First-principles data

RuNi2LaB2 [Cmmm, no. 65] by DFT (r2SCAN) -> V/N 12 Å^3/atom
AuPd3H [Pm-3m, no. 221] by DFT (r2SCAN) -> V/N 13 Å^3/atom
orthorhombic lead dichloride by r2SCAN+rVV10 -> V/N 26 Å^3/atom [measured: volume = 25.91 Å³/atom (diffraction)]
Rb2PoO3 [P21/c, no. 14] by DFT (r2SCAN) -> V/N 22 Å^3/atom
CaSn [Cmcm] by DFT (r2SCAN) -> V/N 30 Å^3/atom
Pb3B2O6 [R-3c, no. 167] by DFT (r2SCAN) -> V/N 14 Å^3/atom
ScZn3NaO5 [P3m1, no. 156] by hybrid DFT (HSE06) -> V/N 12 Å^3/atom
Bi2Zr [I4/mcm, no. 140] by DFT (r2SCAN) -> V/N 27 Å^3/atom